We ran r2SCAN on half-Heusler BiPtSc and found that its energy of formation is -1.1 eV per atom.
We ran r²SCAN+rVV10 on F₈SnTi (space group No. 123) and found that its energy of formation is -3.1 eV per atom.
When Mg₆MnO₈ (space group No. 225) is calculated with r²SCAN+U, the swelling on filling with Li is 1.1 %, the mean voltage on filling with Li is 2.36 V, the mean binding energy of Li in the voids is 2.36 eV per atom, the energy above rivals once filled with Li is 13 meV per atom and the mean voltage of filling it with Li is 2.36 V.
We ran r²SCAN+U on GaO₆TbW (space group No. 4) (treated as non-magnetic) and found that its energy of formation is -2.7 eV per atom.
When AuNbO₄Tl₂ (space group No. 123) is calculated with r²SCAN+rVV10, the energy of formation is -1.6 eV per atom.
We ran r²SCAN+U+rVV10 on Cl₅Mn₄N (space group No. 82) and found that its energy of formation is -1.2 eV per atom.
When MnGa2S4 (space group I-4) is calculated with r2SCAN, the shear modulus is 24.4 GPa and the Young's modulus is 62 GPa.
We ran HSE06 on Cl₃CsSc (space group No. 194) and found that its theoretical band gap is 0.0 eV.
When NNbTe (space group No. 59) is calculated with r2SCAN, the theoretical band gap is 0.0 eV.
When GeK₂P₂ (space group No. 72) is calculated with HSEsol, the volume is 28 Å³ per atom.
When P4O8 (space group C2/c) is calculated with HSE06+D3, the theoretical least direct gap is 5.74 eV and the density is 2.59 g/cm³. In experiments on P2O4 (phase not stated), the density is 2.54 g/cm³ (molecular formula P4O8).
We ran r²SCAN+rVV10 on Hg₂INaO₂ (space group No. 66) and found that its density is 7.60 g/cm³, its energy above competing phases is -32 meV/atom and its cohesive energy is 2.46 eV/atom.
We ran r2SCAN on InSr₂Te₄Y (space group No. 12) and found that its energy of formation is -1.6 eV per atom.
We ran r2SCAN on Cr₆GaGe (space group No. 200) (treated as non-magnetic) and found that its energy of formation is 0.1 eV per atom.
We ran HSE06 on TlSbO2 (space group C2/c) and found that its theoretical band gap is 1.8 eV.
When BaHgPt (space group No. 194) is calculated with r²SCAN+rVV10, the energy of formation is -0.7 eV per atom.
When CuLi₂O₈W₂ (space group No. 2) is calculated with r2SCAN, the volume is 11 Å³ per atom. As measured, CuLi2O8W2 (P-1) has a volume of 10.64 Å³/atom (diffraction).
We ran r2SCAN on LiZrIrPb (space group F-43m) and found that its density is 11.79 g/cm³, its energy above competing phases is 42 meV/atom and its cohesive energy is 4.91 eV/atom.
When F₆Pb₂Zn (space group No. 14) is calculated with HSE06, the theoretical least direct gap is 6.21 eV.
When Na₃O₄Sb (space group No. 13) is calculated with HSE06, the volume is 12 Å³ per atom. As measured, Na3O4Sb (P2/c) has a volume of 12.21 Å³/atom (diffraction).
We ran r²SCANh on O₆Pb₂SnZr (space group No. 160) and found that its theoretical least direct gap is 4.17 eV, its density is 8.47 g/cm³ and its energy above competing phases is 48 meV/atom.
We ran r²SCANh on CaHfO3 (space group R3c) and found that its volume is 13 Å³ per atom.
When ClLuO (space group No. 166) is calculated with G0W0@r²SCAN (with r²SCAN's spin-orbit coupling added), the theoretical least direct gap by G0W0 with spin-orbit coupling is 7.14 eV and the theoretical excess of the least direct gap over the band gap by G0W0 with spin-orbit coupling is 0.16 eV.
When Au₂Si₂SrY (space group No. 187) is calculated with r2SCAN, the density is 7.67 g/cm³, the cohesive energy is 4.48 eV/atom and the states at Fermi level is 0.63 per eV per atom.
When Hf₂Ni (space group No. 70) is calculated with PBE, the shear modulus is 19.3 GPa and the Young's modulus is 55 GPa.
We ran r2SCAN on Ni₅PtRh₄ (space group No. 88) and found that its volume is 13 Å³ per atom.
We ran PBE on Ga₂N₃Zr₅ (space group No. 166) and found that its bulk modulus is 159 GPa.
When BeCa₃N₄Ti (space group No. 5) is calculated with r2SCAN, the net moment is 0.0 μB per atom.
We ran r2SCAN on BiCsO₆Te (space group No. 149) and found that its net moment is 0.0 μB per atom.
When AgBr (space group No. 131) is calculated with DD-r²SCANH with spin-orbit coupling, the excess of the least direct gap over the band gap by DD-r2SCANH is 0.48 eV.
When CuSbSr (space group No. 194) (compare: mixture) is calculated with PBEsol, the band gap in PBEsol is 0.00 eV.
When awaruite (FeNi₃) is calculated with r2SCAN, the density is 8.87 g/cm³, the energy above competing phases is -29 meV/atom, the cohesive energy is 4.79 eV/atom and the states at Fermi level is 0.61 per eV per atom.